DFT results

Q: What does MS-B86bl give for ZrSiS4 (space group I4_1/amd) (at a pressure of 2 GPa)?
A: The atomic volume is 21.1 Å^3/atom.

Q: What does GGA-PBEsol give for SrPd2Si2 (space group P4/nmm)?
A: The atomic volume is 18.1 Å^3/atom.

Task: estimate the SCAN result for MnPt6In (space group P4/mmm).
Answer: atomic volume 15.1 Å^3/atom

Q: What does PET-OMat-S (machine-learned potential) give for NbCoSn (space group P-62m)?
A: The atomic volume is 16.6 Å^3/atom.
In experiments on NbCoSn (F-43m), the volume is 17.53 Å³/atom (diffraction).

Q: What does MACE-MPA-0 (machine-learned potential) give for KO (space group P63/mmc)?
A: The atomic volume is 19.1 Å^3/atom.
In the lab, KO (Cmce) shows a volume of 19.10 Å³/atom (diffraction).

Q: What does MEAM (force field) give for rock-salt TiC (space group Fm-3m) (uniaxial strain ε = -1% along [110])?
A: The atomic volume is 10.7 Å^3/atom.
In the lab, unstrained TiC (Fm-3m) shows a volume of 10.13 Å³/atom (diffraction).

Task: estimate the GGA-PBEsol result for C3Si2 (space group Imma).
Answer: atomic volume 9.6 Å^3/atom

Task: estimate the GAM result for UNi5 (space group F-43m) (ε_biax = +2% in the (001) plane).
Answer: atomic volume 13.5 Å^3/atom

Q: What does HSE06+D3(BJ) give for 2H-TaS2 (uniaxial strain ε = +2.4% along [1-100])?
A: The atomic volume is 18.2 Å^3/atom.
As measured, unstrained TaS2 (P63/mmc) has a volume of 19.18 Å³/atom (diffraction).

Task: estimate the GGA-PBEsol result for Mn3Ga (space group P6_3/mmc) (at a pressure of 4 GPa) (remark: not the ground state).
Answer: atomic volume 11.1 Å^3/atom

Task: estimate the MACE-MPA-0 (machine-learned potential) result for KAg3S2 (space group R-3m).
Answer: atomic volume 23.9 Å^3/atom

Q: What does GGA-PBEsol give for Ce2O3 (space group P-3m1) (-3% biaxial strain in the (11-20) plane)?
A: The atomic volume is 14.3 Å^3/atom.
In the lab, unstrained Ce2O3 (P321) shows a volume of 15.80 Å³/atom (diffraction).